| Compound | Symmetry | System | Functional | Volume [Å³/atom] | lab value |
|---|---|---|---|---|---|
| GeBi4S7 | Cm | - | rev-vdW-DF2 | 25 | - |
| C10H14MgN4O8 | P-1, #2 | ε_biax = +0.75% in the (001) plane | HSE06+D3 | 9 | unstrained C10H14MgN4O8 (P-1): volume = 9.69 Å³/atom (293 K, diffraction) |
| zirconium dioxide | Pnma, #62 | - | r2SCAN+rVV10 | 21 | ZrO2 (P21/c): volume = 11.74 Å³/atom (diffraction) |
| In3Al2N4As | Imm2 | - | DFT (r2SCAN) | 15 | - |
| NbAg3 | Fm-3m, #225 | - | DFT (r2SCAN) | 17 | - |
| NaZrPO5 | C2/c, #15 | - | MACE-MPA-0 (machine-learned potential) | 13 | - |
| Cr2Ru3Sn | P4/mmm, #123 | - | DFT (PBEsol) | 14 | - |
| Co2B | Pnma | - | DFT (PBEsol) | 8 | Co2B (I4/mcm): volume = 8.85 Å³/atom (diffraction) |
| Ti5WRu4 | P4/mmm, #123 | 8 GPa | MACE-MPA-0 (machine-learned potential) | 14 | - |
| BiMoN3 | Ama2 | +2% uniaxial strain along [100] | DFT (r2SCAN) | 16 | - |
| CaHgGe | P63/mmc | - | DFT-LDA | 23 | - |
| Ca2AuO2Cl | R-3m, #166 | ε_biax = +2% in the (0001) plane | MACE-MPA-0+D3(BJ) (machine-learned potential) | 19 | - |
| Mn23B6 | Fm-3m, #225 | 1.5 GPa | SevenNet-l3i5 (machine-learned potential) | 10 | - |
| Mo4N3 | C2/m | - | PET-MAD-S 1.6 (machine-learned potential) | 11 | - |
| CaInSn4 | Immm, #71 | - | SCAN+rVV10 | 27 | - |
| Zr2V2B3 | C2/m, #12 | - | DFT (PBEsol) | 13 | - |